First-principles data

| crystal | symmetry | system | measured | method | remark | result |
|---|---|---|---|---|---|---|
| CaSnC2O6 | R-3, no. 148 | +1.5% equibiaxial strain in (0001) | - | GW (G0W0@HSE06) | - | theoretical minimum direct energy gap 6.171 eV |
| SrNiSeO6 | P312, no. 149 | - | - | DD-RSH-CAM | - | theoretical minimum direct energy gap 4.312 eV |
| KAuCdS2 | P2/c | - | - | N12-SX | - | theoretical minimum direct energy gap 3.418 eV |
| LaKSeTe | R3m, no. 160 | - | - | DSH | - | theoretical minimum direct energy gap 3.522 eV |
| KBa2O6I | R-3, no. 148 | +0.8% uniaxial deformation along [11-20] | - | HSE12s | doubtful: the cells may differ in a second way, such as a distortion that only some of them made, so their differences needn't come from the stated change | theoretical minimum direct energy gap 5.521 eV |
| C2H4N2O2 | P21/c | - | - | HSE06+D3(BJ) | - | theoretical minimum direct energy gap 4.847 eV; direction-averaged hole mass m_h (harmonic mean) 2.516 m_0 |
| CaCd2P2 | P-3m1, no. 164 | - | band gap 1.58 eV (powder, photoluminescence) | LDA | - | theoretical minimum direct energy gap 0.877 eV |
| CdCl3 | C2, no. 5 | - | - | PBEsol | - | theoretical minimum direct energy gap 2.729 eV |
| Sn2CdO3 | P2_1/m, no. 11 | - | - | HSE06 | - | theoretical minimum direct energy gap 0.723 eV |
| Te2Se | P6_3mc, no. 186 | - | - | r2SCAN+rVV10 | - | theoretical minimum direct energy gap 0.648 eV |
| Li2HfSSe2 | C2/m, no. 12 | - | - | HSE06 | - | theoretical minimum direct energy gap 1.637 eV; 50th-percentile optical transition energy 5.911 eV |
| akimotoite (magnesium metasilicate) | R-3, no. 148 | -3% equibiaxial strain in (11-20) | unstrained MgSiO3 (enstatite, Pbca): band gap 8.8 eV (300 K, normal-incidence specular reflectance) | HSE06 | - | theoretical minimum direct energy gap 8.645 eV; 50th-percentile optical transition energy 16.10 eV; strain energy 23.93 meV/atom; mean in-plane normal stress in the tension-positive convention -14.99 GPa |
| double perovskite Sr2CoNbO6 | Fm-3m, no. 225 | - | - | HSE06 | - | theoretical minimum direct energy gap 3.709 eV |
| MgSn3PbSe5 | Cm, no. 8 | uniaxially strained by +1% along [001], zero transverse strain | - | HSE06 | - | theoretical minimum direct energy gap 0.855 eV |
| Ba2PbBi2 | Cmc2_1, no. 36 | - | - | HSE06 | - | theoretical minimum direct energy gap 0.632 eV |
| gallium orthovanadate | Cmcm, no. 63 | - | - | DD-RSH-CAM | - | theoretical minimum direct energy gap 6.545 eV |
| W2SSe2Te | P3m1 | +0.8% biaxial strain in the (0001) plane | - | GLLB-SC | - | theoretical minimum direct energy gap 0.991 eV |
| AlBNP | C2/m, no. 12 | P = 15 GPa | - | mBJ | - | theoretical minimum direct energy gap 2.356 eV |
| K5Br4I | C2/m, no. 12 | - | - | HSE06 | - | theoretical minimum direct energy gap 4.964 eV |
| GaB4As3PSb | P1, no. 1 | (100)-plane biaxial strain: +2%, cell clamped out of plane | - | TM | - | theoretical minimum direct energy gap 1.746 eV |
| PbHg2ZnTe4 | R3m, no. 160 | - | - | SOGGA | - | theoretical minimum direct energy gap 0.307 eV |
| C23H11F5Se2S2 | P-1, no. 2 | - | - | HSE06+D3(BJ) | - | theoretical minimum direct energy gap 2.333 eV; arithmetic mean of the Voigt and Reuss shear moduli 3.80 GPa; Young's modulus E in the Hill approximation 10.03 GPa; ν_H 0.320 |
| AuBiS | P1 | - | - | r2SCAN+D3(BJ)-ATM | doubtful: the gap is so narrow that the bands may be crossed or inverted | theoretical minimum direct energy gap 0.462 eV |
| post-perovskite MgGeO3 | Cmcm | - | MgGeO3 (Pbca): optical gap 5.68 eV (polycrystal, 295 K, diffuse reflectance) | MN15 | - | theoretical minimum direct energy gap 7.133 eV |